DFT results

crystal & space group & case & lab value & method & remark & result \\
\hline
tetragonal Al$_{2}$GaInSb$_{4}$ & P$\bar{4}$m2, tetragonal & substitutional Ge impurity at the Sb site (Ge$_{\mathrm{Sb}}$) (next to 2 Al and 2 In), x_Ge = 3.12% & - & DFT (PBE) & - & cell parameter a 4.453 Å; cell length c 12.65 Å; mean distance between the dopant and its 4 nearest neighbours 2.577 Å; ΔV$_{atom}$/V$_{atom}$ -0.702 % \\
Mg$_2$SeS & No. 8 & - & - & DFT (PBEsol) & - & compression modulus 53 GPa \\
(100) SnGeO$_4$ surface & No. 113 & film thickness 9.2 Å & - & DFT (PBEsol) & - & calculated bandgap energy 1.68 eV \\
GaN (gallium nitride) & - & (10-10) slab, film thickness 8.3 Å & electron affinity 4.06 eV ((10-10) face, scanning tunnelling spectroscopy in vacuum) & optB86b-vdW & - & CBM depth below vacuum 4.27 eV \\
RbNa$_2$BO$_3$ & No. 59 & boron-site silicon (Si$_\text{B}$), substitution level 1/4 & - & DFT (r2SCAN) & - & calculated largest spacing between adjacent energy levels near the Fermi level 1.577 eV; calculated electronic gap between occupied and empty levels 1.577 eV \\
(100) ScBS$_3$ surface & No. 119 & film thickness 5.1 Å & - & DFT (PBEsol) & - & calculated bandgap energy 0.00 eV \\
C15 HfZn$_2$ & No. 227 & hafnium-site zirconium (Zr$_\text{Hf}$), substitution level 1/8 & - & DFT (PBEsol) & - & density of electronic states g(E) within roughly 0.4 eV on either side of the Fermi level 0.927 states/eV per atom \\
α-quartz BeF$_2$ & - & beryllium-site boron (B$_\text{Be}$), substitution level 1/9 & - & DFT (r2SCAN) & - & substitutional energy 7.53 eV \\
As1 Br2 Pb2 Rb1 & P$\bar{6}$m2 & - & - & DFT (PBEsol) & - & G$_H$ 13.40 GPa; VRH Young's modulus 35.03 GPa; second-order elastic constant C$_{11}$ 40.93 GPa; second-order elastic constant C$_{12}$ 23.31 GPa; second-order elastic constant C$_{13}$ 22.10 GPa; second-order elastic constant C$_{33}$ 57.99 GPa \\
NaNiSe2 & C2/c & (001) surface, 7.3 Å film & - & DFT (PBE) & doubtful: it includes the strain energy of another functional's geometry & surface energy γ 0.39 J m-2 \\
ScSbSe$_2$Te & No. 160 & two-dimensional (2D) nanosheet, layer number N = 1 & - & PBE+D3(BJ) & doubtful & CBM depth below vacuum 4.00 eV \\
(10-10) HfZr$_2$CN$_2$ surface & No. 164 & film thickness 5.6 Å & - & DFT (PBEsol) & - & density of electronic states g(E) within roughly 0.2 eV on either side of the Fermi level 0.555 states/eV per atom \\
InGaAlAsSb$_2$ & No. 8 & - & - & revPBE & doubtful: it includes the strain energy of another functional's geometry & mixing enthalpy with respect to Cm Ga$_2$AlAsSb$_2$ and Cm In$_2$AlAsSb$_2$ -4.812 meV atom⁻¹ \\
YScAlN$_3$ (yttrium scandium aluminum nitride) & No. 156 & - & - & DFT (LDA) & - & cell parameter a 3.155 Å; cell length c 7.644 Å; mass per unit volume 5.113 g cm⁻³; mean nearest-neighbor separation 2.192 Å; closest atom–atom distance 2.124 Å \\
NbCo$_2$ intermetallic & No. 227 & neutral vacant niobium site (Va$_\text{Nb}$), Co-rich limit, 24-atom supercell & - & DFT (PBE) & doubtful: it includes the strain energy of another functional's geometry & defect formation enthalpy ΔH$_f$ 1.60 eV \\
Mo2 Re1 S5 Se1 & Cm & - & - & optB88-vdW & doubtful: it includes the strain energy of another functional's geometry & ΔH$_f$ -0.83 eV atom⁻¹ \\
In$_3$Ga$_2$AlP$_6$ (indium gallium aluminum phosphide) & No. 8 & - & - & DFT (PBEsol) & - & calculated largest spacing between adjacent energy levels near the Fermi level 0.943 eV; calculated electronic gap between occupied and empty levels 0.943 eV \\
(110) chalcopyrite LiInSe$_2$ surface & No. 122 & film thickness 8.4 Å & - & revTPSS & - & CBM depth below vacuum 3.99 eV \\
YNbO4 & P2/c & (001) surface, 7.9 Å film & - & DFT (PBEsol) & - & mean nearest-neighbor separation 1.924 Å; slab thickness d between the centres of the outermost atoms 7.188 Å; closest atom–atom distance 1.817 Å \\
Pt$_3$Te$_2$Se$_2$S$_2$ & No. 1 & - & - & PET-OMat-S (machine-learned potential) & - & compression modulus 41 GPa \\
Ti$_2$CN & No. 141 & nitrogen-site oxygen (O$_\text{N}$), substitution level 1/8 & - & DFT (PBEsol) & - & density of electronic states g(E) within roughly 0.4 eV on either side of the Fermi level 0.306 states/eV per atom \\
Cd$_3$HgCl$_5$Br$_3$ & No. 8 & two-dimensional (2D) nanosheet, 2-layer slab & - & PBE+D3(BJ) & doubtful & CBM depth below vacuum 4.84 eV \\
ScInGa$_2$O$_6$ (scandium indium gallium oxide) & No. 164 & oxygen-site phosphorus (P$_\text{O}$) (next to 1 Ga and 3 Sc), substitution level 1/18 & - & DFT (PBEsol) & - & calculated largest spacing between adjacent energy levels near the Fermi level 0.363 eV; calculated electronic gap between occupied and empty levels 0.000 eV \\
TiTaCN & R3m & - & - & DFT (PBEsol) & - & ΔH$_f$ -1.23 eV atom⁻¹ \\